We ran HISS on Ta2NbB4 in Immm (on the lattice of Ta2VB4) and found that its computed band gap is 0.00 eV.

We ran PBEsol on Pd<sub>5</sub>Hf in Cmmm (lattice parameters set to Pd<sub>5</sub>Zn values) and found that its computed band gap is 0.00 eV.

In experiments on unstrained ScVO4 (I41/amd), the optical gap is 3.49 eV (77 K, lowest band of the luminescence excitation spectrum). We ran HSE06 on scheelite-type scandium vanadate (+1.5% biaxial strain in (001), no Poisson relaxation) and found that its computed band gap is 3.94 eV.

We ran SCAN on InVSe<sub>2</sub> in P-6m2 (+2.25% [0001]/[1-100] shear strain) and found that its computed band gap is 0.00 eV.

When In3AlAs2Sb2 in P3m1 (at 6 GPa) is calculated with r2SCAN+D3(BJ) (remark: doubtful: the gap is so narrow that the bands may be crossed or inverted), the computed band gap is 0.10 eV.

Experiment gives PbWO4 (I41/a) a band gap of 3.9 eV (scheelite). When scheelite-type lead(II) tungstate in I4<sub>1</sub>/a (initially C2/c) is calculated with DSH, the computed band gap is 5.25 eV.

When GaBNAs in Amm2 is calculated with HSE06+D3(BJ), the computed band gap is 2.37 eV.

Experimentally, Ga4As3P (alloy, F-43m) has a band gap of 1.72 eV (film, photoluminescence). When Ga4As3P in Cm is calculated with HSE06, the computed band gap is 1.57 eV.

We ran PBEsol on In3Se2SF3 in R32 and found that its computed band gap is 0.82 eV.

We ran optB88-vdW on Lu<sub>2</sub>Pt<sub>2</sub>Al in Immm and found that its computed band gap is 0.00 eV.

When BaPbO3 in R3m is calculated with PBEsol+SOC, the computed band gap is 0.00 eV.

When InAl<sub>3</sub>P<sub>2</sub>As<sub>2</sub> in R3m is calculated with PBEsol+D3(BJ), the computed band gap is 1.14 eV.

When CaSn<sub>2</sub> in Cmcm is calculated with HSE06, the computed band gap is 0.00 eV.

We ran HSE06 on Y3CuSnSe7 in P63 (on the lattice of La3CuSnSe7) and found that its computed band gap is 2.28 eV.

We ran CAM-B3LYP on B<sub>7</sub>P<sub>2</sub>As<sub>3</sub>Sb<sub>2</sub> in R3m (+1.2% isotropic strain within the (11-20) plane) and found that its computed band gap is 3.68 eV.

We ran HSE06 on ordered GeS0.2Se0.2Te0.6 in Cm (+1% biaxial strain in the (001) plane) and found that its computed band gap is 0.73 eV.

We ran r2SCAN+D3(BJ)-ATM on Fr<sub>2</sub>Li<sub>3</sub>Br<sub>5</sub> in C2/m and found that its computed band gap is 4.83 eV.

We ran r2SCAN on BaCa4Te5 in C2/m (-4.5% biaxial strain in the (001) plane, other dimensions held) and found that its computed band gap is 1.59 eV.

We ran HSE06 on RbIn2TlSe4 in P-6m2 and found that its computed band gap is 1.36 eV.

We ran r2SCAN on MnFe in Pmmn and found that its computed band gap is 0.00 eV.

Experiment gives unstrained Ti2AlN (MAX phase, P63/mmc) a band gap of 0 eV (a metal, no gap). We ran HSE06 on Ti<sub>2</sub>AlN MAX phase (+1.12% [0001]/[11-20] shear strain) and found that its computed band gap is 0.00 eV.

When AlBNP in Pmc2<sub>1</sub> (+3% isotropic strain within the (001) plane) is calculated with WC, the computed band gap is 0.41 eV.

When Li<sub>2</sub>Be<sub>2</sub>PAs in P-6m2 is calculated with SOGGA11-X, the computed band gap is 3.45 eV.

When CaRhGeSi<sub>2</sub> in I4mm is calculated with PBEsol, the computed band gap is 0.00 eV.